Calculated properties

Task: estimate the MACE-MPA-0 (machine-learned potential) result for WRu3 (No. 59) (remark: without LO-TO splitting).
Answer: top zone-centre optical mode 186 cm^-1

Q: What does DFT (LDA) give for CsRbK2I4 (No. 10) (external pressure of 2 GPa)?
A: The V/N is 39.7 A^3/atom.

Measurements on AlPO4 (α-quartz type, P3121) find a Poisson's ratio of 0.09 (298 K, Hill average from single-crystal constants, ultrasonic pulse).
Task: estimate the DFT-PBEsol result for AlPO4 (I-4) (remark: doubtful: two programs disagree under PBEsol).
Answer: polycrystalline Poisson's ratio ν (Hill average) 0.088

Q: What does optB88-vdW give for BaCaAs2 (No. 187) (-1% axial strain in the [1-100] direction)?
A: The V/N is 31.5 A^3/atom.

Task: estimate the DFT-r2SCAN result for Mg2HfTiO6 (No. 146) (remark: doubtful).
Answer: conduction-band effective mass 3.08 m_e

Q: What does PET-OMat-S (machine-learned potential) give for In2GaP3 (I-4m2) (at 4 GPa)?
A: The V/N is 23.2 A^3/atom.

Q: What does B3PW91 give for Y2PdZnO6 (R-3)?
A: The V/N is 11.9 A^3/atom.

Q: What does SevenNet-l3i5 (machine-learned potential) give for NbRuPtAl (No. 119)?
A: The V/N is 15.4 A^3/atom.

Task: estimate the DFT-HSE06 result for TiCu2Al (Fm-3m) (+2% biaxial strain in the (110) plane, other dimensions held).
Answer: theoretical bandgap energy 0.00 eV

Q: What does HSE12s give for InAlGa2P3As (Pm)?
A: The theoretical E_g^dir is 1.983 eV.

Task: estimate the HSEsol result for Ti3Sn (No. 221) (-0.5% axial strain in the [111] direction).
Answer: V/N 17.3 A^3/atom

Task: estimate the DFT-r2SCAN result for MgAl2S4 (magnesium thioaluminate) (No. 111).
Answer: ω_max(Γ) of the simulation cell 491.2 cm^-1

Task: estimate the DFT-PBEsol result for GaAlB2P4 (No. 38) (remark: doubtful).
Answer: conduction-band effective mass 0.48 m_e

Q: What does HSE12 give for BaNi2P2 (No. 139) (biaxially strained by +1.2% in the (001) plane)?
A: The lowest Γ-point phonon frequency excluding acoustic modes (imaginary reported as negative) is -75.57 cm^-1.

Measurements on Lu2Si2O7 (C2/m) find an optical gap of 7.15 eV (10 K, exciton peak in synchrotron VUV luminescence excitation).
Q: What does optB88-vdW give for β-lutetium pyrosilicate?
A: The theoretical E_g^dir is 4.631 eV.

Task: estimate the BEEF-vdW result for In2STe2 (No. 109) (remark: doubtful: it includes the strain energy of another functional's geometry).
Answer: enthalpy of formation -0.34 eV/atom

Q: What does DFT-HSE06 give for HfGeO4 (hafnium germanate) (No. 12) (remark: doubtful)?
A: The enthalpy of formation is -2.58 eV/atom.

Task: estimate the MEAM (force field) result for hcp lead (No. 194) (starting from hexagonal close packing).
Answer: energy relative to fcc 2.83 meV/atom

Task: estimate the DFT-PBEsol result for Y4CNO2 (I4/mmm).
Answer: elastic modulus C33 358.8 GPa, elastic modulus C44 105.9 GPa, polycrystalline Poisson's ratio ν (Hill average) 0.206, longitudinal wave speed c_L in a polycrystal 7.234 km s⁻¹, isotropic aggregate V_S 4.402 km s⁻¹ and Debye temperature (elastic) 596.7 K

Q: What does PET-OMat-S (machine-learned potential) give for Mg2TiCu (I4/mmm)?
A: The compression modulus is 67 GPa.

Task: estimate the DFT-PBEsol result for Sc5Nb2O12 (No. 12) (-1.5% biaxial strain parallel to (100), zero out-of-plane strain) (remark: without LO-TO splitting).
Answer: top zone-centre optical mode 806 cm^-1

Q: What does HSE12s give for CdAu2Ag6Zn3 (C2/m)?
A: The theoretical bandgap energy is 0.00 eV.

Task: estimate the DFT-r2SCAN result for BaSnF6 (barium hexafluorostannate) (No. 225) (biaxially strained by -1.6% in the (001) plane).
Answer: V/N 23.0 A^3/atom

Q: What does DFT-PBEsol give for Co4RuWSi4 (No. 65)?
A: The average DOS within approximately ±0.4 eV of the Fermi level is 0.924 states/eV per atom, the VRH shear modulus G is 51.31 GPa, the Young's modulus (Voigt–Reuss–Hill average) is 143.3 GPa, the ω_max(Γ) of the simulation cell is 556.5 cm^-1, the polycrystalline Poisson's ratio ν (Hill average) is 0.397 and the longitudinal wave speed c_L in a polycrystal is 5.867 km s⁻¹.

Task: estimate the GAM result for GeRu2O6 (No. 162).
Answer: magnetization M 0.24 μB/atom

In experiments on unstrained AlSb (F-43m), the band gap is 1.62 eV (300 K).
Q: What does DFT-HSE06 give for AlSb (aluminum antimonide) (-1% axial strain in the [111] direction)?
A: The theoretical bandgap energy is 1.70 eV.

Task: estimate the DFT-PBEsol result for YSF (yttrium fluorosulfide) (No. 62) (biaxially strained by -3% in the (001) plane).
Answer: total energy per atom referenced to zero strain 13.55 meV/atom and mean in-plane stress (negative in compression) -3.843 GPa

Q: What does vdW-DF-cx give for Nb3Ru4Cu (No. 139) (remark: doubtful: it includes the strain energy of another functional's geometry)?
A: The enthalpy of formation is -0.21 eV/atom.

Q: What does DFT-PBEsol give for Hg4Zn2S3Se3 (No. 156)?
A: The lowest Γ-point phonon frequency excluding acoustic modes (imaginary reported as negative) is 17.58 cm^-1.

Q: What does DFT-r2SCAN give for RhGaS (No. 31) (+2% axial strain in the [010] direction)?
A: The theoretical bandgap energy is 0.40 eV.

Task: estimate the PET-OMat-S (machine-learned potential) result for Pd2CuIn (No. 139).
Answer: lowest Γ-point phonon frequency excluding acoustic modes (imaginary reported as negative) 112.7 cm^-1

Q: What does TASK give for CsRbGeCl4 (No. 107) (-1% axial strain in the [110] direction)?
A: The theoretical bandgap energy is 2.21 eV.